{"compound": "CdZn2STe2", "space_group": "Imm2", "system": "(100) surface, 12.6 Å film", "method": "PET-OMAD-S (machine-learned potential)", "surface energy γ [J m⁻²]": 0.3}
{"compound": "BaMg2AuSi", "space_group": "Fmm2", "method": "r2SCAN+rVV10", "DOS near EF (about ±0.4 eV) [states/eV per atom]": 0.399}
{"compound": "Hf2FeCu", "space_group": "P4/mmm", "system": "(110) surface, 6.6 Å film", "method": "HSE", "calculated energy gap [eV]": 0.0}
{"compound": "Mg4IrRhGe2", "space_group": "P-6m2", "system": "(11-20) surface plane, 8.5 Å thin film", "method": "HSE", "remark": "doubtful", "DOS near EF (about ±0.2 eV) [states/eV per atom]": 0.266}
{"compound": "VW", "space_group": "P4/nmm", "system": "(100) surface, 9.2 Å film", "method": "HSE", "remark": "doubtful: it includes the strain energy of another functional's geometry", "surface energy γ [J m⁻²]": 3.7}
{"compound": "Ni2AuCu", "space_group": "P4mm", "system": "(110) surface plane, 7.7 Å thin film", "method": "HSEsol", "remark": "doubtful", "electron work function [eV]": 4.5}
{"compound": "Cu2CoSnSe4", "space_group": "I-42m", "system": "Hg substituting for Cu, 1 in 8", "method": "r2SCAN+rVV10", "remark": "doubtful", "total spin moment per cell [μB]": 0.000, "largest on-site spin moment [μB]": 2.255}
{"compound": "MgCuP", "space_group": "P-62m", "system": "(10-10) surface plane, 10.9 Å thin film", "method": "r²SCAN", "electron work function [eV]": 2.9}
{"compound": "Ta2Au", "space_group": "P4/nmm", "method": "r2SCAN+SOC", "DOS near EF (about ±0.4 eV) [states/eV per atom]": 0.670}
{"compound": "Ruddlesden-Popper Sr2TiO4", "space_group": "I4/mmm", "system": "Cd substituting for Ti, 1 in 5", "method": "GGA-PBEsol", "calculated largest spacing between adjacent energy levels near the Fermi level [eV]": 2.180, "calculated energy gap between occupied and unoccupied states [eV]": 0.000, "experiment": "Sr2TiO4 (I4/mmm): optical gap 3.46 eV (from a Tauc plot for an indirect gap, at an unstated temperature, by diffuse reflectance, on a powder)"}
{"compound": "Nb5Ru6Pd", "space_group": "Immm", "method": "HSE", "remark": "doubtful: it includes the strain energy of another functional's geometry", "ΔEf [eV/atom]": -0.4}
{"compound": "TaNi4Ga", "space_group": "C2/m", "system": "(100) surface plane, 8.5 Å thin film", "method": "GGA-PBEsol", "electron work function [eV]": 4.8}
{"compound": "WMoSi3C5", "space_group": "R3m", "method": "WC", "remark": "doubtful: the average over energy may be far from the value at the Fermi level itself, and can even change the other way", "DOS near EF (about ±0.4 eV) [states/eV per atom]": 0.371}
{"compound": "Y2Sc3InN6", "space_group": "Pmm2", "system": "neutral Sc vacancy (site 1 of 3), 24-atom cell", "method": "r²SCAN", "remark": "doubtful: the moment doesn't fit the electron count, so bands are partly filled on this k-mesh", "total spin moment per cell [μB]": 2.469, "largest on-site spin moment [μB]": 0.370}
{"compound": "post-perovskite CaRuO3", "method": "GGA-PBEsol", "DOS near EF (about ±0.4 eV) [states/eV per atom]": 0.692}
{"compound": "Al2SiO5", "space_group": "Pnnm", "system": "H substituting for O (site 4 of 4), 1 in 20", "method": "PBEsol+D3(BJ)", "total spin moment per cell [μB]": 0.999, "largest on-site spin moment [μB]": 0.100}
{"compound": "Lu2SiCl2", "space_group": "C2/m", "method": "PBEsol+D3", "mean atomic volume [Å³ per atom]": 23}
{"compound": "AgAl5", "space_group": "P-3m1", "method": "PET-OMAD-S (machine-learned potential)", "lowest zone-center optical phonon frequency (negative if imaginary) [cm^-1]": 63.91}
{"compound": "cotunnite HfO2", "system": "Ru substituting for Hf, 1/8 substitution", "method": "r2SCAN-L", "remark": "doubtful: it includes the strain energy of another functional's geometry", "substitution energy E_sub [eV]": 9.2}
{"compound": "BaTiS4", "space_group": "C2/c", "system": "Zr substituting for Ti, 1/8 substitution", "method": "HSE", "substitution energy E_sub [eV]": -0.6}
{"compound": "Zr2NbCN2", "space_group": "I4/mmm", "system": "(001) surface plane, 13.7 Å thin film", "method": "r2SCAN+rVV10", "DOS near EF (about ±0.2 eV) [states/eV per atom]": 0.301}
{"compound": "YScZnIn", "space_group": "F-43m", "system": "neutral Y-on-Zn antisite, 32-atom cell", "method": "HSE", "DOS near EF (about ±0.4 eV) [states/eV per atom]": 0.686}
{"compound": "Sc2PdCu2", "system": "thin (110)-oriented layer, ~12 Å thick, indexed on the ordered crystal's axes, outermost Cu replaced by Ni", "method": "r²SCAN", "DOS near EF (about ±0.2 eV) [states/eV per atom]": 0.521}
{"compound": "ScCuO2", "system": "thin (11-20)-oriented layer, thickness ≈ 10 Å, Al substituted for the outermost Sc", "method": "optPBE-vdW", "EA [eV]": 3.2}